Calculated properties

Formula  Space group  Case  Theory  Remark  Result  expt.
CrB4  #71  uniaxially strained by -0.8% along [100]  r2SCAN  -  longest B–neighbour distance in the first coordination sphere 1.853 Å; mean transverse normal strain 0.110 %  -
MgGa2Se2Te2  #5  -  vdW-DF-cx  -  harmonic mean of the directional hole effective masses 0.312 mₑ  -
IrSnTe  #14  -  r2SCAN  -  volume 22.7 A^3/atom  -
ordered Ga0.5Al0.5P  #115  under 1.5 GPa pressure  TM  -  volume 19.9 A^3/atom  -
HfTaAu  #129  -  HSE06  -  ΔHf -0.35 eV atom⁻¹  -
CaZn5As4  #164  -  PET-MAD-S 1.6 (machine-learned potential)  without LO-TO splitting  highest optical phonon frequency at Γ 219 cm⁻¹  -
Ni4Au  R-3m  -  MS1  -  density of states within about 0.2 eV of the Fermi energy 1.052 states/eV per atom; DOS spin polarization near EF -71.25 %; max. atomic spin moment ms 0.842 μB  -
lonsdaleite Si  -  ε = +1% along [0001], all other strain components zero  modified Tersoff (force field)  without LO-TO splitting  highest optical phonon frequency at Γ 607 cm⁻¹  unstrained Si (4-layer polytype, P63/mmc): highest zone-centre phonon 516 cm⁻¹ (powder, Raman at room temperature)
La6LuScO2  #225  (001) plane strained biaxially by +1%, remaining dimensions unchanged  HSE06  -  density of states within about 0.2 eV of the Fermi energy 0.688 states/eV per atom; energy difference ΔE with respect to the unstrained lattice 2.197 meV per atom; ⟨σ∥⟩ (tension positive) 1.220 GPa  -
Zr6PdSi2  #189  -  PBEsol  -  C33 172.9 GPa; C44 67.28 GPa; Voigt-Reuss-Hill Poisson ratio ν_VRH 0.303; longitudinal sound velocity vl (polycrystalline) 5.574 km s⁻¹; polycrystalline shear wave velocity 2.964 km s⁻¹; θD^el 367.2 K  -
ZrRu2In  #225  -  PET-OMat-S (machine-learned potential)  -  longitudinal sound velocity vl (polycrystalline) 5.178 km s⁻¹; polycrystalline shear wave velocity 2.700 km s⁻¹; θD^el 349.2 K  -
BaSrCdB2O6  Cm  -  SevenNet-0 (machine-learned potential)  -  polycrystalline shear wave velocity 2.509 km s⁻¹; θD^el 350.1 K  -
Ni3AuIn8  Pm-3m  -  LDA  -  density of states within about 0.4 eV of the Fermi energy 0.413 states/eV per atom  -
PbSi2CGe2  #156  -  PET-OMat-S (machine-learned potential)  -  bulk modulus B0 70 GPa  -
B4N3P  #8  ε_biax = -1% in the (001) plane  GFN1-xTB (tight binding)  -  volume 7.3 A^3/atom  -
Ta3Ru  #223  -  LDA  -  volume 16.3 A^3/atom  -
Ga2AlNP2  P3m1  +1% biaxial strain in the (0001) plane  PBEsol  -  lowest zone-center optical phonon frequency (negative if imaginary) 71.48 cm⁻¹  -
Nb2MoCo  #123  uniaxially strained by +3.6% along [001]  HSE06  -  volume 16.0 A^3/atom  -
LuSH  #187  -  LDA  -  volume 13.1 A^3/atom  -
Li2SrTe2  P-3m1  -  HSE06  -  calculated band gap Eg 3.16 eV  -
ordered GeS0.75Te0.25  #160  -  PBEsol  without LO-TO splitting  highest optical phonon frequency at Γ 310 cm⁻¹  -
CH3Cl  #36  under 6 GPa pressure  HSE06+BSE  -  ground-state direct-exciton binding energy 2.035 eV; BSE refractive index at 589 nm 1.872  -
AgGeSiAsP2  #1  -  PBEsol  -  volume 20.7 A^3/atom  -
Mo2P3  #187  ε_biax = +2.25% in the (0001) plane  r2SCAN  -  lowest zone-center optical phonon frequency (negative if imaginary) 142.3 cm⁻¹  -